Simulation summary

Ba₂Mg₂P₃ (space group C2/m); hybrid DFT (HSE06); calculated electronic band gap: 0.93 eV
ZnZrN₂ (space group Pna2₁); hybrid DFT (HSE06); calculated electronic band gap: 3.74 eV
Li₂FeGaO₄ (space group Pc); DFT (r2SCAN); calculated electronic band gap: 2.75 eV
BiAlS₃ (space group Ama2); evGW0; calculated electronic band gap: 3.15 eV
MnVO₄ (space group Cmcm); DFT (r2SCAN); calculated electronic band gap: 0.00 eV
Sc4BiS2 (space group Cmcm); DFT (r2SCAN); calculated electronic band gap: 0.00 eV
Tl₂O (space group R3̄m); DD-r2SCANH with spin-orbit coupling; calculated electronic band gap: 1.11 eV
triclinic BiTaO₄; an optimally tuned hybrid with spin-orbit coupling; calculated electronic band gap: 4.10 eV; vs experiment: band gap 2.77 eV (powder, UV-visible diffuse reflectance)
Li₁₆Tl₁₅MgZn₁₆S₃₂ (space group P1); r2SCANh; calculated electronic band gap: 0.87 eV
X2-Sc₂SiO₅; hybrid DFT (HSE06); calculated electronic band gap: 6.45 eV
Mg₄HfN₄ (space group P1̄); TASK; calculated electronic band gap: 2.63 eV
AgGeSiP₃ (space group Cc); DFT (r2SCAN); calculated electronic band gap: 0.14 eV
AgCuHgSnSe₄ (space group I4̄); r2SCANh; calculated electronic band gap: 0.23 eV
GeAs2Se4 (space group R-3m); hybrid DFT (HSE06); calculated electronic band gap: 0.59 eV
Y₃Si₃O₁₀F (space group P2₁/c); hybrid DFT (HSE06); calculated electronic band gap: 7.05 eV
Ag₂HgGeSe₂S₂ (space group Pc); hybrid DFT (HSE06); calculated electronic band gap: 1.25 eV